DFT results

Tl2HCl [P4/mbm]
functional: PBE
formation energy from the elements: -0.27 eV/atom

rock salt HfN [Fm-3m]
functional: PBE
formation energy from the elements: -1.87 eV/atom
experimental value: formation enthalpy -369.4 kJ/mol (NaCl type)

Mg3SSe2 [I-4m2]
functional: PBEsol
formation energy from the elements: -1.28 eV/atom

CuZnO2 [P4mm]
functional: LDA
formation energy from the elements: -0.97 eV/atom

Ca2RuNbO6 [P4/mmm]
functional: SevenNet-l3i5 (machine-learned potential)
formation energy from the elements: -2.24 eV/atom

ScHfH4 [R-3m]
functional: PBE
formation energy from the elements: -0.62 eV/atom

NaV2O4 [Pmmn]
functional: PBE+U
formation energy from the elements: -2.42 eV/atom

Cu3Au-type PtCu3
functional: PET-MAD-S 1.6 (machine-learned potential)
formation energy from the elements: -0.16 eV/atom
experimental value: formation enthalpy -43.19 kJ/mol (powder, direct synthesis calorimetry)

InAlPSb [Pmm2]
functional: PET-MAD-S 1.6 (machine-learned potential)
formation energy from the elements: -0.32 eV/atom

BeLa2Sb2S [P-6m2]
functional: r2SCAN+rVV10
formation energy from the elements: -0.85 eV/atom

CdSn2Se2Te [C2], C2 ordered phase, 50% dissimilar pairs
functional: PET-OMat-S (machine-learned potential)
formation energy from the elements: -0.39 eV/atom

MnFe2PtNi8 [Pmmm]
functional: MACE-MPA-0 (machine-learned potential)
formation energy from the elements: -0.13 eV/atom